1. tetragonal RaEuZr2O6 (P4/mmm): HSE06 calculated E_g 2.34 eV
2. rhombohedral Fe3Co4 (R-3m): r2SCAN calculated E_g 0.00 eV
3. tetragonal Ta5Mn (P4/mmm): r2SCAN calculated E_g 0.00 eV
4. cubic Ca3LaAu4 (Im-3m): r2SCAN calculated E_g 0.00 eV
5. triclinic Yb2CoOsO6 (P-1): HSE06 calculated E_g 0.82 eV
6. cubic perovskite CsHgF3 (Pm-3m): r2SCAN calculated E_g 1.23 eV
7. orthorhombic Rb5PSe4F2 (Amm2): HSE06 calculated E_g 2.71 eV
8. tetragonal Ba2CuH5 (I4mm): HSE06 calculated E_g 0.00 eV
9. monoclinic Ca2PuTiN4 (P2/m): r2SCAN calculated E_g 0.00 eV
10. orthorhombic Fe2RhAu (Pmmm): HSE06 calculated E_g 0.00 eV
11. tetragonal Ni5CuZn4 (P4/mmm): r2SCAN calculated E_g 0.00 eV
12. RbTiCl5 (Imm2): r²SCAN+rVV10 calculated E_g 2.64 eV
13. Y5Ga2Si2 (Cmce): r2SCAN calculated E_g 0.00 eV
14. trigonal InV2Cl6 (P-31m): HSE06 calculated E_g 0.00 eV
15. monoclinic Ir2O2F3 (C2/c): r2SCAN calculated E_g 0.00 eV
16. monoclinic PbN2I2 (C2/m): HSE06 calculated E_g 3.31 eV
17. orthorhombic (NO2)TaF6 (Cmmm): HSE06 calculated E_g 6.06 eV
18. CaCu7O12 (Im-3): HSE06 calculated E_g 0.00 eV
19. CoPtO2 (R-3m): HSE06 calculated E_g 0.00 eV; vs measured: band gap = 0 eV (delafossite 3R, metallic, no gap)
20. orthorhombic Hf4CuN2 (Cmcm): r2SCAN calculated E_g 0.00 eV
21. SrCaZn2Sn2 (P-3m1): HSE06 calculated E_g 0.00 eV
22. monoclinic CaBi2RhO6 (P21/c): r2SCAN calculated E_g 0.00 eV
23. rhombohedral InSiTe (R-3m): GW (G0W0 from r²SCAN) calculated E_g 1.24 eV
24. orthorhombic KY2MnO5 (Immm): HSE06 calculated E_g 2.27 eV
25. C6H8Cl3NO (P21/c): HSE06 calculated E_g 4.62 eV
26. Hg3GeSe2F6 (P-3m1): r²SCAN+rVV10 calculated E_g 3.08 eV
27. triclinic C18H30N4O8S2 (P-1): HSE06 calculated E_g 4.24 eV
28. monoclinic CaAg(CO3)2 (C2/c): HSE06 calculated E_g 1.50 eV
29. AuIn2Te4 (P3m1): r²SCAN+rVV10 calculated E_g 0.00 eV
30. BaCuInS3 (Cmcm): HSE06 calculated E_g 1.44 eV
31. NaUO3 (R3c): HSE06 calculated E_g 3.80 eV
32. orthorhombic PbSe2 (Pnnm): r²SCAN+rVV10 calculated E_g 0.36 eV